First-principles data

compound, symmetry, theory, result, expt.
B11 ZrAg, P4/nmm, r2SCAN+rVV10, lattice constant a 3.466 Å; lattice constant c 6.578 Å, a = 3.47 Å (TiCu type (B11))
Pb4V2O4(Se2O5)(SeO3)4, Fdd2, revTPSS, lattice constant a 12.265 Å; lattice constant b 25.292 Å; lattice constant c 13.228 Å, "a = 12.215, b = 25.029, c = 13.015 Å (296 K, diffraction, on the paper's own axes)"
rhombohedral perovskite LaAlO3, -, vdW-DF2, lattice constant a 5.494 Å; lattice constant c 13.400 Å, "a = 3.792 Å (pseudocubic perovskite, single crystal, pseudocubic cell)"
NbPt3, P21/m, r2SCAN-L, lattice constant a 4.929 Å; lattice constant b 5.605 Å; lattice constant c 9.403 Å; cell angle β 100.61 degrees, b = 5.537 Å (on the paper's own axes)
Ca4GdO(BO3)3, Cm, optB88-vdW, lattice constant a 8.088 Å; lattice constant b 16.057 Å; lattice constant c 3.550 Å; cell angle β 101.14 degrees, "a = 8.105, b = 16.032, c = 3.56 Å (295 K, powder XRD, on the paper's own axes)"
thortveitite-type Mn2P2O7, C2/m, BLYP, lattice constant a 6.793 Å; lattice constant b 8.698 Å; lattice constant c 4.648 Å; cell angle β 103.73 degrees, "a = 6.62, b = 8.578, c = 4.538 Å (powder, 296 K, X-ray diffraction, on the paper's own axes)"
bytízite (Cu3SbSe3), -, vdW-DF3-opt2, lattice constant a 7.918 Å; lattice constant b 10.440 Å; lattice constant c 6.947 Å, "a = 7.987, b = 10.614, c = 6.837 Å (diffraction, on the paper's own axes)"
chalcopyrite MgSiP2, I-42d, optB86b-vdW, lattice constant a 5.735 Å; lattice constant c 10.194 Å, "a = 5.72, c = 10.12 Å (chalcopyrite, 298 K)"